DFT results

Formula; Space group; System; Functional; Remark; Result; measured
ScAl2Si; P4/mmm; Ni substituting for Al, 1 in 16; DFT-r2SCAN; doubtful: the cell may not be fully relaxed; "lattice constant a 3.944 Å; lattice constant c 4.157 Å; mean distance from the doped site to its 12 nearest neighbours 2.755 Å; change in volume per atom -2.037 %"; -
boron carbide (B₁₃C₂); -; -; DFT-r2SCAN; -; "lattice constant a 5.648 Å; lattice constant c 12.09 Å"; a = 5.67, c = 12.19 Å (rhombohedral, hexagonal axes)
In3CuAl3Ge2; P-62m; -; HSE12s; -; density of states within about 0.4 eV of the Fermi level 0.344 states/eV per atom; -
Sr₃TaAl₂O₉; P-3m1, No. 164; Hf(Sr) center (site 2 of 2), 1 in 9; DFT-r2SCAN; -; density of states within about 0.4 eV of the Fermi level 0.288 states/eV per atom; -
CuBS₂; I-42d, No. 122; Hg(Cu) center, 1 in 8; DFT-r2SCAN; -; substitution energy 3.4 eV; -
CaNi4Au8; C2/m; neutral Au interstitial, 26-atom cell; DFT-HSE06; doubtful: a label or description may not fit the structure that was computed; density of states within about 0.4 eV of the Fermi level 0.362 states/eV per atom; -
NbCo₃Ni₃Al; Amm2, No. 38; -; AM05; -; "density of states within about 0.4 eV of the Fermi level 1.026 states/eV per atom; spin polarisation near the Fermi level -36.48 %; largest spin moment on one atom 0.956 μB"; -
Sn₃Sb₆Te₇Se₅; P1, No. 1; -; r2SCAN+rVV10; -; "density 6.167 g/cm³; mean distance to the nearest neighbour 2.930 Å; lattice constant a 7.334 Å; lattice constant b 7.344 Å; lattice constant c 13.91 Å; mean distance from Te to its 3 nearest neighbours 3.039 Å"; -
r-TiAl₂; -; Pd(Al) center (next to 8 Al and 4 Ti), 12.5% Pd; optB88-vdW; -; density of states within about 0.4 eV of the Fermi level 0.569 states/eV per atom; -
Ti₄SiC₂Sb; P-6m2, No. 187; -; SevenNet-0 (machine-learned potential); -; "shear modulus (Hill average) 57.16 GPa; Young's modulus (Hill average) 151.3 GPa; elastic constant C11 214.4 GPa; elastic constant C12 110.8 GPa; elastic constant C13 108.0 GPa; elastic constant C33 204.1 GPa"; -
V4C3; R-3m; (10-11) surface, 12.5 Å film; DFT-HSE06; doubtful: it includes the strain energy of another functional's geometry; surface energy 3.6 J/m2; -
PtN₂ (platinum dinitride); Pa-3, No. 205; Ni(Pt) center, 1 in 16; DFT-r2SCAN; -; "lattice constant a 4.806 Å; mean distance from the doped site to its 6 nearest neighbours 2.033 Å; change in volume per atom -0.890 %"; -
Y2NiP; Amm2; (010) surface, 11.6 Å film; DFT-r2SCAN; -; work function 3.6 eV; -
Pb₅SSe₃Te; I4mm, No. 107; -; PET-OMat-S (machine-learned potential); without LO-TO splitting; highest zone-center phonon 188 cm-1; -
TiPd2Zn; I4/mmm; -; BLYP; doubtful: the average over energy may be far from the value at the Fermi level itself, and can even change the other way; density of states within about 0.4 eV of the Fermi level 0.801 states/eV per atom; -
HMnOCl; Cmc2₁, No. 36; Zn(Mn) center, 1 in 8; MS-B86bl; -; "calculated widest gap near the Fermi level 2.727 eV; calculated gap between filled and empty levels 2.727 eV"; -
MgTiTa; P4/nmm, No. 129; (110) facet, 9.2 Å film; MS0; -; work function 4.1 eV; -
La₄PdPSe₂; P2/m, No. 10; -; DFT-HSE06; -; volume 28 Å³/atom; -
YInSnBr₆; P312, No. 149; (11-20) facet, 14.8 Å film; DFT-HSE06; -; ionization potential 6.4 eV; -
TiMnRh₂; P4/mmm, No. 123; (110) facet, 4.3 Å film; DFT-r2SCAN; doubtful: it includes the strain energy of another functional's geometry; surface energy 2.0 J/m2; -
Zr4Mn; I4/m; -; MACE-MPA-0 (machine-learned potential); -; volume 20 Å³/atom; -
MgO (magnesium monoxide); P6₃mc, No. 186; -; rigid-ion Morse (force field); -; volume 12 Å³/atom; MgO (Fm-3m): volume 9.34 Å³/atom (diffraction)
CsAuC2; P4/mmm; -; DFT-r2SCAN; -; "calculated widest gap near the Fermi level 2.066 eV; calculated gap between filled and empty levels 2.066 eV"; -
Y₂Sc₅N₇; C2/m, No. 12; (100) facet, 10.2 Å film; DFT (LDA); -; calculated smallest direct gap 0.820 eV; -